Q: What does PBE give for LuHfNbAl [Pmm2, #25]?
A: The volume is 21.0 Å³ per atom.

Q: What does PBE give for CoFe₂Ni [P4/mmm, #123] (same cell size and shape as CoPd₂Ni)?
A: The magnetization M is 1.98 μB/atom.

Q: What does r2SCAN+rVV10 give for HfTiSe4 [P-3m1] (remark: doubtful: the gap is so narrow that the bands may be crossed or inverted)?
A: The calculated energy band gap is 0.10 eV.

Q: What does PBEsol give for Nb₆Co₇ μ phase (+3% biaxial strain parallel to (0001))?
A: The calculated energy band gap is 0.00 eV.

As measured, HfN (Fm-3m) has a plasma energy of 7.3 eV (film, 295 K, Drude-Lorentz fit to published optical spectra).
Q: What does PBE give for rock-salt HfN [Fm-3m]?
A: The electronic density of states near the Fermi level (within about 0.2 eV) is 0.313 states/eV per atom, the avg. Fermi velocity v_F is 10.66 10⁵ m/s, the ħω_p (directional average) is 9.104 eV and the orientation-averaged ρλ product is 6.641 10⁻¹⁶ Ω m².

Task: estimate the PBEsol result for BST50 [P4mm, #99] (-1.5% biaxial strain parallel to (001)).
Answer: lattice parameter a 3.870 Å, lattice constant c 8.104 Å, crystallographic density D_x 5.701 g cm⁻³, average nearest-neighbor distance ⟨d_NN⟩ 2.053 Å, distance from strontium to the closest atom in its first coordination shell 2.658 Å and first-shell Sr bond distance (max.) 2.847 Å

Task: estimate the PBE result for ZnNb2Se6 [P42/mnm] (at 8 GPa).
Answer: electronic density of states near the Fermi level (within about 0.4 eV) 0.467 states/eV per atom

Task: estimate the r2SCAN result for Ni3Cu3Sn2 [Pmm2].
Answer: volume 13.2 Å³ per atom

Task: estimate the r2SCAN result for Zn₂Ge₂N₃Cl₃ [R3, #146].
Answer: volume 14.7 Å³ per atom

Task: estimate the PBEsol result for TiTaSiGe [Pmmm, #47] (+1.5% biaxial strain parallel to (001)).
Answer: electronic density of states near the Fermi level (within about 0.2 eV) 0.487 states/eV per atom, energy difference ΔE with respect to the unstrained lattice 4.229 meV per atom and avg. in-plane stress (+ = tension) 2.863 GPa

Task: estimate the PBE result for RuCoNi₃Al₅ [Amm2, #38] (-1.5% [010] uniaxial strain).
Answer: lattice parameter a 2.999 Å, unit cell dimension b 4.014 Å, lattice constant c 20.38 Å, crystallographic density D_x 6.374 g cm⁻³, average nearest-neighbor distance ⟨d_NN⟩ 2.499 Å and distance from nickel to the closest atom in its first coordination shell 2.499 Å

As measured, NiF2 (P42/mnm) has a volume of 11.11 Å³/atom (diffraction).
Task: estimate the PBE result for rutile-type nickel fluoride.
Answer: volume 11.5 Å³ per atom

As measured, SrSe (NaCl type, Fm-3m) at ambient pressure has an optical gap of 3.73 eV (300 K, absorption edge).
Q: What does GW (G0W0@PBE) give for rock-salt strontium selenide [Fm-3m, #225] (8 GPa)?
A: The calculated energy band gap is 3.16 eV.

Q: What does CHGNet 0.3.0+D3(BJ) (machine-learned potential) give for tantalum pentoxide [Pmmn, #59] (+2% biaxial strain parallel to (100))?
A: The energy difference ΔE with respect to the unstrained lattice is 10.24 meV per atom and the avg. in-plane stress (+ = tension) is 5.226 GPa.

Q: What does LDA give for SnF₂Br₂ [Cmmm, #65] (-1.2% biaxial strain parallel to (010))?
A: The effective mass of electrons is 0.39 m_e.

Q: What does revPBE give for Ti₂NbN₃ [C2/m, #12]?
A: The electronic density of states near the Fermi level (within about 0.4 eV) is 0.420 states/eV per atom.

Q: What does HSEsol give for AgCuCl2 [P3m1] (at 4 GPa)?
A: The calculated direct gap E_g,dir is 1.940 eV.

Q: What does PBEsol give for BaZrO₂ [R3m, #160] (-3% [0001] uniaxial strain)?
A: The avg. Fermi velocity v_F is 1.853 10⁵ m/s.

Q: What does PBE give for Sn2Ge2SeTe3 [Cm] (-2% uniaxial strain along [001]) (remark: doubtful: the gap is so narrow that the bands may be inverted)?
A: The effective mass of electrons is 0.26 m_e.

Task: estimate the PBEsol result for Mg₃ZnS₄ [C2/m, #12] (-2.4% biaxial strain parallel to (010)).
Answer: volume 16.4 Å³ per atom

Q: What does LDA give for Si₃CO₈ [C2, #5] (remark: doubtful: it includes the strain energy of another functional's geometry)?
A: The ΔE_f is -2.63 eV per atom.

Task: estimate the PET-OMat-S (machine-learned potential) result for AlGa₂N₃ [Imm2, #44] (+1.5% biaxial strain parallel to (001)).
Answer: volume 11.5 Å³ per atom

Task: estimate the PBE result for LaB₂ [P6/mmm, #191] (+3% biaxial strain parallel to (11-20)) (remark: doubtful).
Answer: energy difference ΔE with respect to the unstrained lattice 4.203 meV per atom

Q: What does PBE give for a 2D form of WMoTe₄ (ε_xx = +6%, other strain components zero, x ∥ shortest lattice vector)?
A: The average nearest-neighbor distance ⟨d_NN⟩ is 2.728 Å, the vertical distance between the top and bottom atoms is 3.538 Å, the distance from tellurium to the closest atom in its first coordination shell is 2.728 Å and the first-shell Te bond distance (max.) is 2.768 Å.